Relaxed structures from a DFT study of N on Te's site in GeTe (R3m)

They can include metastable forms and reference structures, such as a clean host or a free molecule. Learned potentials proposed many of the starting structures, and made any amorphous part.

A periodic cell (Ge25NTe24, charge -3), relaxed in r2SCAN+rVV10 with forces of up to 0.30 eV/Å left:
50
Lattice="0 0 -10.8076 10.4285 6.0209 -3.6025 0 -12.0418 -3.6025" pbc="T T T"
Te 8.298 -7.198 -16.602
Te 10.375 -3.583 -16.575
Ge 6.143 -8.424 -14.48
Ge 4.148 -4.831 -14.385
Ge 10.344 -1.207 -14.419
Ge 10.299 -5.964 -13.667
Te 8.339 -2.423 -12.961
Te 10.405 1.236 -12.964
Te 4.133 -9.584 -12.95
Te 2.05 -5.975 -12.94
Te 6.268 -5.952 -12.92
Te 4.17 -2.361 -12.907
Te 6.221 1.274 -12.927
Ge 1.942 -10.73 -10.989
Ge 4.291 -7.16 -11.004
Ge 8.713 -6.975 -11.041
Ge 6.138 -3.625 -10.98
Ge 8.278 -0.073 -10.98
Ge 2.057 -3.587 -10.923
Ge 4.129 -0.012 -10.938
Ge 10.21 3.643 -10.931
Te 2.038 -8.393 -9.36
Te 4.137 -4.77 -9.369
Te 6.226 -1.17 -9.352
Te 2.07 -1.131 -9.406
Te 8.287 2.458 -9.406
Te 6.239 -8.384 -9.311
Te 8.281 -4.787 -9.302
Te 10.391 -1.15 -9.325
Ge 0.002 -10.099 -7.431
Ge 4.211 -9.514 -7.383
Ge 6.19 -6.011 -7.375
Ge 10.366 1.135 -7.365
Ge 10.375 -6.001 -7.343
Ge 4.124 -2.387 -7.262
Ge 8.225 -2.372 -7.289
Ge 6.125 1.213 -7.258
Ge 1.93 -6.016 -7.25
Te 4.131 -7.138 -5.754
Te 1.962 -3.465 -5.755
Te 6.197 -3.544 -5.75
Te 8.288 0.018 -5.771
Te 4.055 0.084 -5.776
Te 2.129 -10.761 -5.668
Te 10.373 3.607 -5.672
N 0.009 -0.004 -4.565
Ge 1.646 -0.995 -3.768
Ge 1.958 -8.447 -3.746
Ge 8.262 2.478 -3.691
Ge 6.262 -1.26 -3.626

A periodic cell (Ge25NTe24, charge -3, atomic moments summing to 1.1 μB), relaxed in r2SCAN+rVV10 with forces of up to 0.39 eV/Å left:
50
Lattice="0 0 -10.8076 10.4285 6.0209 -3.6025 0 -12.0418 -3.6025" pbc="T T T"
Te 8.294 -7.196 -16.6
Te 10.385 -3.574 -16.574
Ge 6.189 -8.389 -14.462
Ge 4.151 -4.824 -14.397
Ge 6.231 -1.249 -14.406
Ge 10.334 -1.214 -14.417
Ge 10.218 -5.886 -13.693
Te 4.137 -9.587 -12.972
Te 2.052 -5.98 -12.955
Te 10.414 1.244 -12.961
Te 6.246 -5.974 -12.891
Te 4.162 -2.365 -12.923
Te 8.329 -2.372 -12.909
Te 6.209 1.275 -12.92
N 10.317 -5.978 -11.779
Ge 2.03 -10.837 -10.984
Ge 4.255 -7.174 -10.986
Ge 8.642 -6.968 -11.018
Ge 10.348 -4.044 -11.012
Ge 6.12 -3.608 -10.965
Ge 8.287 -0.063 -10.961
Ge 4.131 -0.001 -10.957
Ge 2.049 -3.606 -10.928
Ge 10.392 3.635 -10.906
Te 2.007 -8.474 -9.384
Te 4.127 -4.782 -9.361
Te 2.061 -1.154 -9.409
Te 6.222 -1.155 -9.367
Te 8.371 2.526 -9.367
Te 6.212 -8.393 -9.295
Te 8.243 -4.778 -9.268
Te 10.392 -1.149 -9.326
Ge 4.191 -9.525 -7.377
Ge 10.344 1.146 -7.377
Ge 1.982 -6.022 -7.264
Ge 6.198 -6.027 -7.338
Ge 10.366 -6 -7.346
Ge 4.173 -2.416 -7.291
Ge 8.27 -2.389 -7.296
Ge 6.172 1.228 -7.274
Te 2.053 -3.546 -5.779
Te 8.302 0.024 -5.794
Te 4.114 0.059 -5.791
Te 2.089 -10.777 -5.692
Te 4.136 -7.166 -5.732
Te 6.222 -3.563 -5.745
Te 10.368 3.623 -5.682
Ge 1.543 -0.934 -3.852
Ge 1.957 -8.44 -3.745
Ge 8.262 2.499 -3.695

A periodic cell (Ge25NTe24, charge -2, atomic moments summing to 0.6 μB), relaxed in r2SCAN+rVV10 with forces of up to 0.30 eV/Å left:
50
Lattice="0 0 -10.8076 10.4285 6.0209 -3.6025 0 -12.0418 -3.6025" pbc="T T T"
Te 8.284 -7.183 -16.593
Te 10.367 -3.568 -16.558
Ge 6.18 -8.374 -14.461
Ge 4.145 -4.83 -14.386
Ge 10.324 -1.244 -14.427
Ge 10.348 -6.001 -13.727
Te 4.13 -9.562 -12.955
Te 10.394 1.268 -12.966
Te 2.043 -5.962 -12.936
Te 6.257 -5.948 -12.915
Te 8.321 -2.364 -12.918
Te 4.155 -2.342 -12.905
Te 6.204 1.294 -12.919
Ge 8.674 -6.994 -11.054
Ge 2.063 -10.741 -11.013
Ge 4.267 -7.164 -10.991
Ge 10.394 -4.083 -11.046
Ge 6.126 -3.614 -10.954
Ge 8.282 -0.092 -10.96
Ge 4.135 -0.014 -10.955
Ge 2.067 -3.576 -10.93
Ge 10.305 3.499 -10.937
Te 2.02 -8.416 -9.386
Te 4.124 -4.759 -9.357
Te 6.216 -1.163 -9.356
Te 2.068 -1.119 -9.405
Te 8.32 2.498 -9.383
Te 6.221 -8.372 -9.309
Te 8.276 -4.784 -9.313
Te 10.389 -1.157 -9.327
N 10.391 5.996 -8.242
Ge 4.198 -9.531 -7.364
Ge 10.352 1.136 -7.351
Ge 6.185 -6.015 -7.349
Ge 10.362 -6.008 -7.337
Ge 4.153 -2.406 -7.28
Ge 8.233 -2.389 -7.291
Ge 1.962 -6.035 -7.246
Ge 6.145 1.227 -7.244
Te 2.01 -3.501 -5.757
Te 8.288 0.021 -5.78
Te 4.079 0.087 -5.773
Te 2.099 -10.763 -5.686
Te 4.123 -7.129 -5.734
Te 6.204 -3.548 -5.741
Te 10.362 3.629 -5.677
Ge 1.628 -0.994 -3.784
Ge 1.947 -8.443 -3.735
Ge 8.243 2.499 -3.691
Ge 6.234 -1.24 -3.611

A periodic cell (Ge25NTe24, charge -5), relaxed in r2SCAN+rVV10 with forces of up to 0.15 eV/Å left:
50
Lattice="0 0 -10.8076 10.4285 6.0209 -3.6025 0 -12.0418 -3.6025" pbc="T T T"
Ge 9.064 -5.225 -14.002
Te 0.013 -9.659 -12.75
Te 2.078 -6.069 -12.65
Te 4.173 -2.46 -12.698
Te 6.241 1.184 -12.706
Te 8.319 4.775 -12.694
Te 6.208 -6.076 -12.6
Te 8.263 -2.373 -12.625
Ge 10.379 -3.748 -11.251
Ge 2.138 -3.622 -11.156
Ge 0.094 -7.142 -11.053
Ge 6.224 -3.571 -11.107
Ge 8.451 0.044 -11.13
Ge 4.188 0.07 -11.085
Ge 4.242 -7.21 -11.018
Ge 6.239 3.52 -11.012
Te 2.206 -1.273 -9.247
Te 4.205 2.388 -9.16
Te 1.986 -8.553 -9.099
Te 0.003 -4.919 -9.139
Te 8.342 2.449 -9.059
Te 4.154 -4.889 -9.049
Te 8.338 -4.861 -9.028
Te 6.274 -1.229 -9.032
Te 10.405 -1.195 -9.04
Ge 8.495 4.892 -7.575
Ge 4.253 -9.576 -7.525
Ge 8.431 -2.385 -7.454
Ge 0.186 -1.983 -7.473
Ge 1.886 0.935 -7.48
Ge 2.165 -5.993 -7.377
Ge 6.322 -6.022 -7.443
Ge 4.368 -2.376 -7.368
Ge 6.181 1.166 -7.405
N 0.333 -0.156 -6.744
Te 4.16 -7.269 -5.513
Te 6.245 -3.652 -5.471
Te 2.06 -3.641 -5.458
Te 4.121 -0.059 -5.543
Te 8.309 -0.022 -5.483
Te 6.233 3.582 -5.441
Te 10.421 3.591 -5.42
Ge 0.295 -0.148 -4.739
Ge 0.069 -4.815 -3.96
Ge 4.195 -4.75 -3.984
Ge 6.288 -1.152 -4.001
Ge 2.077 -8.585 -3.785
Ge 8.482 2.515 -3.741
Te 2.074 1.189 -1.8
Ge 0.057 0.022 -0.228

A periodic cell (Ge25NTe24, charge -4, atomic moments summing to 0.5 μB), relaxed in r2SCAN+rVV10 with forces of up to 0.23 eV/Å left:
50
Lattice="0 0 -10.8076 10.4285 6.0209 -3.6025 0 -12.0418 -3.6025" pbc="T T T"
Te 8.31 -7.212 -16.612
Te 10.39 -3.587 -16.59
Ge 6.16 -8.423 -14.483
Ge 10.351 -1.197 -14.428
Ge 10.196 -5.898 -13.663
Te 4.145 -9.597 -12.973
Te 2.058 -5.988 -12.959
Te 8.338 -2.408 -12.96
Te 10.425 1.222 -12.972
Te 6.258 -5.966 -12.908
Te 4.173 -2.372 -12.928
Te 6.229 1.261 -12.933
N 10.36 -5.977 -11.719
Ge 1.911 -10.813 -10.973
Ge 4.271 -7.166 -11.002
Ge 8.678 -6.955 -11.023
Ge 10.377 -4.057 -11.03
Ge 6.13 -3.614 -10.995
Ge 4.117 0.002 -10.954
Ge 8.279 -0.044 -10.981
Ge 2.048 -3.599 -10.935
Ge 10.295 3.724 -10.916
Te 2.031 -8.439 -9.37
Te 4.141 -4.783 -9.375
Te 6.234 -1.161 -9.365
Te 2.066 -1.149 -9.417
Te 8.338 2.483 -9.389
Te 6.231 -8.394 -9.307
Te 8.25 -4.777 -9.275
Te 10.396 -1.148 -9.331
Ge 4.199 -9.512 -7.398
Ge 6.204 -6.02 -7.366
Ge 10.37 -6.004 -7.36
Ge 10.353 1.137 -7.392
Ge 1.958 -6.013 -7.269
Ge 4.144 -2.4 -7.276
Ge 8.249 -2.375 -7.301
Ge 6.144 1.22 -7.291
Te 6.217 -3.559 -5.754
Te 2.007 -3.519 -5.781
Te 8.301 0.019 -5.789
Te 4.085 0.066 -5.795
Te 2.12 -10.77 -5.687
Te 4.149 -7.168 -5.75
Te 10.382 3.601 -5.688
Ge 1.565 -0.94 -3.85
Ge 1.963 -8.449 -3.765
Ge 8.274 2.482 -3.71
Ge 4.146 -4.825 -3.599
Ge 6.245 -1.248 -3.623

A periodic cell (Ge25NTe24, charge -3), relaxed in r2SCAN+rVV10 with forces of up to 0.21 eV/Å left:
50
Lattice="0 0 -10.8076 10.4285 6.0209 -3.6025 0 -12.0418 -3.6025" pbc="T T T"
Ge 10.423 -1.244 -14.431
Ge 8.696 -5.054 -13.866
Te 0.048 -9.737 -12.983
Te 2.114 -6.115 -12.983
Te 6.254 -6.11 -12.878
Te 4.32 -2.532 -12.876
Te 8.391 -2.393 -12.852
Te 6.313 1.168 -12.946
Te 8.406 4.725 -12.937
N 9.674 -5.671 -12.266
Ge 8.502 -6.993 -11.099
Ge 10.222 -3.984 -11.06
Ge 2.054 -3.728 -10.953
Ge 4.07 -0.09 -10.985
Ge 4.165 -7.341 -10.87
Ge 6.182 -3.674 -10.864
Ge 6.229 3.555 -10.913
Ge 8.327 -0.023 -10.784
Te 2.069 -8.603 -9.352
Te 0.063 -4.876 -9.354
Te 2.095 -1.281 -9.382
Te 4.214 2.35 -9.382
Te 4.175 -4.893 -9.328
Te 6.289 -1.237 -9.31
Te 8.44 2.425 -9.287
Te 8.31 -4.886 -9.219
Ge 2.061 1.094 -7.535
Ge 10.389 1.116 -7.385
Ge 6.466 1.301 -7.422
Ge 6.32 -6.159 -7.255
Ge 2.026 -6.086 -7.292
Ge 8.312 -2.417 -7.331
Ge 4.234 -2.548 -7.178
Ge 0.868 -0.399 -5.753
Te 4.245 -0.069 -5.762
Te 8.377 -0.045 -5.763
Te 0.024 -7.269 -5.731
Te 4.222 -7.338 -5.695
Te 2.161 -3.707 -5.719
Te 6.356 -3.675 -5.711
Te 6.292 3.564 -5.695
Ge 4.084 -4.9 -3.784
Ge 4.233 2.307 -3.767
Ge 2.065 -8.549 -3.738
Ge 2.114 -1.349 -3.678
Ge 6.219 -1.276 -3.727
Ge 8.3 2.422 -3.728
Te 0.039 -2.472 -2.174
Te 2.112 1.087 -2.178
Ge 0.003 -0.103 -0.139

A periodic cell (Ge50NTe49, charge -3), relaxed in r2SCAN+rVV10:
100
Lattice="10.4285 -6.0209 -7.205 0 12.0418 -7.205 10.4285 6.0209 7.205" pbc="T T T"
Ge 12.46 7.14 -10.951
Ge 10.351 3.54 -10.842
Ge 10.27 6.061 -10.075
Te 8.372 2.452 -9.353
Te 12.463 2.549 -9.368
Te 14.578 6.094 -9.37
Te 16.708 9.669 -9.35
Te 10.468 -1.134 -9.31
Te 6.332 6.075 -9.272
Te 8.421 9.608 -9.312
Te 12.523 9.618 -9.349
Te 4.239 9.683 -9.322
N 10.515 6.011 -8.159
Ge 8.836 5.054 -7.451
Ge 12.161 5.031 -7.424
Ge 10.519 7.888 -7.396
Ge 4.391 4.816 -7.31
Ge 8.444 11.872 -7.268
Ge 4.253 11.992 -7.251
Ge 10.48 1.164 -7.182
Ge 14.632 1.216 -7.156
Ge 16.673 4.758 -7.174
Ge 6.31 8.311 -7.222
Ge 2.145 8.381 -7.22
Ge 14.647 8.374 -7.18
Ge 12.513 11.96 -7.171
Ge 16.729 11.984 -7.229
Ge 6.288 1.198 -7.142
Te 2.158 10.928 -5.79
Te 6.31 10.871 -5.753
Te 18.825 10.868 -5.803
Te 10.482 -3.589 -5.739
Te 8.385 0.052 -5.72
Te 12.553 0.061 -5.722
Te 6.34 3.696 -5.72
Te 10.478 3.663 -5.664
Te 14.625 3.682 -5.675
Te 4.21 7.28 -5.731
Te 8.364 7.253 -5.69
Te 16.725 7.296 -5.715
Te 10.483 10.871 -5.707
Te 14.646 10.904 -5.718
Te 12.614 7.274 -5.645
Ge 4.307 2.445 -3.718
Ge 16.663 2.395 -3.681
Ge 6.304 5.944 -3.674
Ge 10.457 13.115 -3.708
Ge 6.38 -1.313 -3.565
Ge 10.436 -1.296 -3.572
Ge 14.608 -1.298 -3.604
Ge 8.387 2.351 -3.626
Ge 12.584 2.371 -3.621
Ge 10.472 5.931 -3.618
Ge 14.661 5.902 -3.636
Ge 2.119 5.958 -3.61
Ge 18.809 5.968 -3.588
Ge 4.189 9.622 -3.606
Ge 8.372 9.604 -3.572
Ge 12.543 9.579 -3.573
Ge 16.704 9.648 -3.563
Ge 6.254 13.149 -3.644
Ge 14.704 13.133 -3.527
Te 8.369 12.07 -2.172
Te 2.163 1.288 -2.141
Te 6.293 1.269 -2.147
Te 10.483 1.255 -2.125
Te 14.649 1.26 -2.123
Te 18.805 1.267 -2.131
Te 4.198 4.897 -2.142
Te 8.371 4.878 -2.137
Te 12.574 4.875 -2.122
Te 16.745 4.866 -2.096
Te 6.264 8.494 -2.128
Te 10.463 8.485 -2.097
Te 14.66 8.485 -2.117
Te 12.527 12.097 -2.126
Te 10.474 15.705 -2.142
Ge 2.124 3.525 -0.045
Ge 6.286 3.523 -0.049
Ge 10.471 3.529 -0.007
Ge 14.689 3.519 -0.012
Ge 18.801 3.501 -0.005
Ge 8.361 7.183 0.021
Ge 10.494 10.779 -0.002
Ge 8.364 14.459 -0.012
Ge 12.56 7.21 0.051
Te 8.371 2.474 1.449
Te 16.741 2.431 1.504
Te 4.215 2.462 1.463
Te 12.565 2.467 1.477
Te 6.269 6.088 1.48
Te 10.465 6.09 1.487
Te 14.645 6.082 1.491
Te 8.367 9.697 1.462
Te 12.55 9.724 1.491
Te 10.454 13.338 1.464
Ge 8.383 4.764 3.599
Ge 12.565 4.777 3.627
Ge 10.5 8.383 3.604
Ge 10.476 5.964 7.1

A periodic cell (Ge50NTe49, charge -2, atomic moments summing to 0.6 μB), relaxed in r2SCAN+rVV10 with forces of up to 0.12 eV/Å left:
100
Lattice="10.4285 -6.0209 -7.205 0 12.0418 -7.205 10.4285 6.0209 7.205" pbc="T T T"
Ge 12.597 7.159 -10.922
Ge 10.46 3.428 -10.849
Ge 10.298 6.079 -10.146
Te 8.408 2.471 -9.357
Te 12.523 2.495 -9.375
Te 14.625 6.09 -9.389
Te 10.467 -1.143 -9.316
Te 6.343 6.065 -9.275
Te 8.424 9.615 -9.311
Te 12.527 9.615 -9.347
Te 4.243 9.68 -9.325
Te 16.708 9.679 -9.343
N 10.455 6.007 -8.241
Ge 12.125 5.04 -7.471
Ge 8.788 5.036 -7.439
Ge 10.475 7.899 -7.426
Ge 4.404 4.804 -7.317
Ge 8.461 11.874 -7.275
Ge 4.259 11.983 -7.259
Ge 10.475 1.168 -7.181
Ge 16.683 4.753 -7.163
Ge 6.311 8.313 -7.222
Ge 2.162 8.383 -7.231
Ge 14.637 8.367 -7.185
Ge 18.783 8.46 -7.203
Ge 12.522 11.973 -7.159
Ge 16.723 12.001 -7.245
Ge 6.298 1.207 -7.137
Ge 14.638 1.207 -7.149
Te 2.157 10.922 -5.801
Te 6.313 10.865 -5.757
Te 18.796 10.895 -5.801
Te 10.464 -3.586 -5.739
Te 8.39 0.05 -5.719
Te 12.551 0.063 -5.722
Te 6.347 3.696 -5.715
Te 10.475 3.675 -5.686
Te 14.614 3.683 -5.688
Te 4.215 7.272 -5.732
Te 8.362 7.257 -5.695
Te 12.58 7.267 -5.686
Te 16.72 7.295 -5.712
Te 10.485 10.866 -5.704
Te 14.649 10.892 -5.72
Ge 4.304 2.433 -3.703
Ge 16.661 2.4 -3.671
Ge 6.302 5.937 -3.656
Ge 10.473 13.127 -3.704
Ge 6.308 13.17 -3.657
Ge 6.381 -1.306 -3.566
Ge 10.434 -1.292 -3.574
Ge 14.619 -1.283 -3.591
Ge 8.389 2.342 -3.616
Ge 12.584 2.372 -3.63
Ge 2.133 5.931 -3.614
Ge 10.47 5.936 -3.618
Ge 14.65 5.908 -3.648
Ge 18.814 5.95 -3.59
Ge 4.233 9.6 -3.645
Ge 8.381 9.608 -3.575
Ge 12.55 9.581 -3.584
Ge 16.716 9.65 -3.568
Ge 14.722 13.134 -3.545
Te 8.372 12.082 -2.169
Te 2.162 1.287 -2.136
Te 6.294 1.267 -2.142
Te 10.479 1.258 -2.128
Te 14.638 1.27 -2.136
Te 18.804 1.271 -2.13
Te 4.2 4.888 -2.135
Te 8.37 4.87 -2.13
Te 12.561 4.876 -2.134
Te 16.732 4.873 -2.111
Te 6.272 8.496 -2.136
Te 10.463 8.495 -2.099
Te 14.659 8.487 -2.13
Te 12.536 12.097 -2.126
Te 10.475 15.713 -2.14
Ge 2.105 3.531 -0.04
Ge 6.3 3.53 -0.02
Ge 10.477 3.531 -0.001
Ge 14.675 3.53 -0.025
Ge 18.799 3.509 -0.011
Ge 8.373 7.165 0.029
Ge 12.568 7.2 0.049
Ge 10.5 10.737 -0.004
Te 4.187 2.46 1.481
Te 8.371 2.476 1.455
Te 12.563 2.471 1.476
Te 16.729 2.451 1.489
Te 6.274 6.072 1.486
Te 10.466 6.076 1.488
Te 14.649 6.075 1.491
Te 8.375 9.691 1.477
Te 12.552 9.708 1.481
Te 10.456 13.354 1.486
Ge 8.391 4.773 3.614
Ge 12.571 4.778 3.636
Ge 10.499 8.384 3.61
Ge 10.463 5.971 7.107

A periodic cell (Ge50NTe49, charge -3), relaxed in r2SCAN+rVV10:
100
Lattice="10.4285 -6.0209 -7.205 0 12.0418 -7.205 10.4285 6.0209 7.205" pbc="T T T"
Ge 10.339 3.622 -10.88
Ge 12.447 7.307 -10.916
Ge 10.352 6.068 -10.034
Te 8.38 2.414 -9.353
Te 12.48 2.479 -9.352
Te 14.531 6.042 -9.367
Te 12.537 9.611 -9.365
Te 10.472 -1.194 -9.342
Te 6.362 6.025 -9.297
Te 4.236 9.618 -9.323
Te 8.414 9.574 -9.296
Te 16.714 9.621 -9.349
N 10.51 6.011 -8.118
Ge 12.179 5.046 -7.381
Ge 8.843 5.052 -7.405
Ge 10.506 7.921 -7.417
Ge 4.386 4.85 -7.304
Ge 8.44 11.873 -7.306
Ge 10.465 1.215 -7.174
Ge 14.625 1.263 -7.182
Ge 16.669 4.809 -7.186
Ge 2.139 8.415 -7.234
Ge 6.333 8.407 -7.203
Ge 14.641 8.434 -7.175
Ge 12.507 12.048 -7.155
Ge 6.269 1.251 -7.146
Te 10.485 -3.627 -5.769
Te 4.228 7.212 -5.758
Te 2.136 10.829 -5.792
Te 6.311 10.822 -5.755
Te 18.836 10.824 -5.765
Te 8.369 -0.015 -5.729
Te 12.551 0.003 -5.733
Te 6.334 3.62 -5.72
Te 10.484 3.565 -5.656
Te 14.636 3.617 -5.684
Te 8.385 7.226 -5.687
Te 12.606 7.241 -5.654
Te 16.731 7.224 -5.74
Te 10.481 10.813 -5.715
Te 14.653 10.852 -5.727
Ge 16.676 2.442 -3.68
Ge 4.296 2.473 -3.71
Ge 10.448 13.133 -3.729
Ge 10.41 -1.223 -3.558
Ge 14.623 -1.218 -3.612
Ge 8.382 2.424 -3.61
Ge 12.597 2.418 -3.606
Ge 6.283 6.012 -3.628
Ge 10.479 6.02 -3.585
Ge 14.655 5.986 -3.618
Ge 18.803 6.033 -3.604
Ge 2.119 6.05 -3.593
Ge 12.541 9.632 -3.607
Ge 4.161 9.661 -3.605
Ge 8.385 9.651 -3.624
Ge 16.703 9.697 -3.553
Ge 6.258 13.242 -3.606
Ge 6.385 -1.237 -3.536
Ge 14.712 13.195 -3.534
Te 4.212 4.832 -2.154
Te 6.277 8.437 -2.156
Te 8.361 12.033 -2.162
Te 2.152 1.222 -2.143
Te 6.299 1.214 -2.14
Te 10.483 1.198 -2.13
Te 14.662 1.187 -2.124
Te 18.82 1.198 -2.147
Te 8.378 4.82 -2.133
Te 12.566 4.815 -2.125
Te 16.745 4.805 -2.121
Te 10.463 8.433 -2.13
Te 14.645 8.418 -2.131
Te 12.543 12.035 -2.141
Te 10.467 15.627 -2.145
Ge 4.222 -0.009 -0.024
Ge 16.741 0.026 -0.008
Ge 2.096 3.609 -0.023
Ge 6.291 3.593 -0.006
Ge 10.452 3.595 0.04
Ge 14.694 3.583 0.01
Ge 18.787 3.596 -0.012
Ge 8.353 7.24 0.003
Ge 12.564 7.251 0.043
Ge 10.498 10.846 -0.005
Ge 8.395 14.479 -0.029
Te 4.199 2.409 1.456
Te 8.358 2.395 1.467
Te 12.562 2.411 1.486
Te 16.744 2.393 1.49
Te 6.276 6.027 1.457
Te 10.459 6.026 1.481
Te 14.635 6.011 1.492
Te 8.368 9.644 1.451
Te 12.559 9.661 1.47
Te 10.466 13.248 1.457
Ge 8.398 4.789 3.591
Ge 12.55 4.83 3.64
Ge 10.498 8.437 3.593
Ge 10.473 6.013 7.098

A periodic cell (Ge25NTe24, charge -2, net moment 1 μB), relaxed in HSE06 with forces of up to 0.15 eV/Å left:
50
Lattice="0 0 -10.8076 10.4285 6.0209 -3.6025 0 -12.0418 -3.6025" pbc="T T T"
Te 8.3 -7.204 -16.618
Te 10.385 -3.568 -16.58
Ge 6.186 -8.37 -14.452
Ge 4.141 -4.822 -14.386
Ge 10.328 -1.242 -14.43
Ge 10.361 -6.013 -13.713
Te 4.137 -9.562 -12.972
Te 10.39 1.266 -12.978
Te 2.047 -5.958 -12.944
Te 6.22 -5.965 -12.907
Te 4.165 -2.346 -12.904
Te 8.327 -2.332 -12.903
Te 6.202 1.291 -12.928
Ge 8.682 -6.988 -11.056
Ge 2.072 -10.72 -11.01
Ge 4.261 -7.175 -10.979
Ge 10.397 -4.093 -11.04
Ge 2.066 -3.569 -10.915
Ge 6.129 -3.614 -10.946
Ge 8.289 -0.094 -10.949
Ge 4.13 -0.027 -10.942
Ge 10.295 3.466 -10.939
Te 2.021 -8.408 -9.399
Te 4.129 -4.764 -9.366
Te 6.226 -1.163 -9.37
Te 2.055 -1.113 -9.398
Te 8.316 2.484 -9.392
Te 6.214 -8.375 -9.315
Te 8.277 -4.79 -9.309
Te 10.387 -1.154 -9.323
N 10.395 5.998 -8.242
Ge 4.194 -9.537 -7.354
Ge 6.184 -6.02 -7.322
Ge 10.368 -6.009 -7.335
Ge 4.142 -2.398 -7.284
Ge 8.234 -2.387 -7.269
Ge 10.353 1.143 -7.344
Ge 1.958 -6.034 -7.232
Ge 6.145 1.236 -7.234
Te 2.009 -3.503 -5.773
Te 6.178 -3.53 -5.776
Te 8.289 0.03 -5.792
Te 4.082 0.087 -5.788
Te 2.104 -10.755 -5.687
Te 4.122 -7.138 -5.742
Te 10.356 3.633 -5.684
Ge 1.628 -0.987 -3.778
Ge 1.955 -8.438 -3.721
Ge 8.239 2.491 -3.685
Ge 6.232 -1.236 -3.606

A periodic cell (Ge25NTe24, charge -3, net moment 2 μB), relaxed in HSE06 with forces of up to 0.21 eV/Å left:
50
Lattice="0 0 -10.8076 10.4285 6.0209 -3.6025 0 -12.0418 -3.6025" pbc="T T T"
Te 8.302 -7.21 -16.621
Te 10.394 -3.579 -16.592
Ge 6.193 -8.382 -14.448
Ge 4.15 -4.826 -14.38
Ge 6.233 -1.242 -14.394
Ge 10.335 -1.214 -14.416
Ge 10.249 -5.904 -13.672
Te 4.143 -9.586 -12.991
Te 2.046 -5.977 -12.967
Te 10.412 1.239 -12.98
Te 6.214 -5.992 -12.886
Te 4.172 -2.369 -12.919
Te 8.331 -2.34 -12.894
Te 6.203 1.274 -12.935
N 10.323 -5.971 -11.762
Ge 2.049 -10.819 -10.969
Ge 4.244 -7.184 -10.977
Ge 8.659 -6.954 -11.019
Ge 10.346 -4.06 -11.003
Ge 6.115 -3.602 -10.956
Ge 8.297 -0.067 -10.953
Ge 2.048 -3.601 -10.915
Ge 4.129 -0.012 -10.943
Ge 10.389 3.607 -10.898
Te 2.005 -8.473 -9.399
Te 4.127 -4.785 -9.379
Te 6.229 -1.159 -9.388
Te 2.056 -1.149 -9.417
Te 8.367 2.518 -9.383
Te 6.198 -8.393 -9.304
Te 8.239 -4.782 -9.27
Te 10.394 -1.14 -9.326
Ge 4.187 -9.528 -7.363
Ge 10.341 1.151 -7.37
Ge 6.198 -6.029 -7.316
Ge 10.366 -6.004 -7.35
Ge 4.164 -2.41 -7.292
Ge 8.27 -2.392 -7.282
Ge 6.173 1.243 -7.257
Ge 1.98 -6.017 -7.248
Te 2.057 -3.555 -5.795
Te 6.205 -3.553 -5.778
Te 8.302 0.024 -5.808
Te 4.126 0.062 -5.805
Te 2.092 -10.769 -5.696
Te 4.139 -7.168 -5.744
Te 10.361 3.627 -5.695
Ge 1.532 -0.916 -3.851
Ge 1.962 -8.436 -3.732
Ge 8.256 2.488 -3.689

A periodic cell (Ge25NTe24, charge -3), relaxed in HSE06 with forces of up to 0.12 eV/Å left:
50
Lattice="0 0 -10.8076 10.4285 6.0209 -3.6025 0 -12.0418 -3.6025" pbc="T T T"
Te 8.306 -7.213 -16.62
Te 10.387 -3.586 -16.594
Ge 6.15 -8.4 -14.442
Ge 4.157 -4.832 -14.38
Ge 6.253 -1.246 -14.409
Ge 10.349 -1.204 -14.42
Ge 10.319 -5.981 -13.656
Te 4.14 -9.588 -12.952
Te 2.057 -5.978 -12.95
Te 8.35 -2.413 -12.959
Te 10.405 1.23 -12.969
Te 6.268 -5.966 -12.937
Te 4.178 -2.372 -12.909
Te 6.221 1.258 -12.94
N 10.414 -6.027 -11.75
Ge 1.942 -10.679 -10.968
Ge 4.272 -7.171 -10.99
Ge 8.716 -6.975 -11.041
Ge 10.404 -4.106 -11.039
Ge 6.129 -3.6 -10.973
Ge 8.292 -0.094 -10.986
Ge 2.057 -3.575 -10.898
Ge 4.129 -0.026 -10.933
Ge 10.186 3.616 -10.929
Te 2.053 -8.371 -9.386
Te 4.143 -4.771 -9.383
Te 6.234 -1.185 -9.378
Te 2.069 -1.134 -9.417
Te 8.277 2.425 -9.412
Te 6.238 -8.386 -9.319
Te 8.282 -4.796 -9.314
Te 10.398 -1.148 -9.33
Ge 4.21 -9.527 -7.363
Ge 10.364 1.133 -7.354
Ge 6.184 -6 -7.333
Ge 10.376 -6.009 -7.346
Ge 4.122 -2.376 -7.281
Ge 8.232 -2.372 -7.286
Ge 1.934 -5.98 -7.226
Ge 6.124 1.245 -7.221
Te 4.135 -7.146 -5.765
Te 1.97 -3.47 -5.784
Te 6.186 -3.537 -5.79
Te 8.301 0.016 -5.788
Te 4.055 0.08 -5.782
Te 2.13 -10.757 -5.678
Te 10.363 3.602 -5.673
Ge 1.603 -0.958 -3.763
Ge 1.974 -8.435 -3.722
Ge 8.263 2.469 -3.687
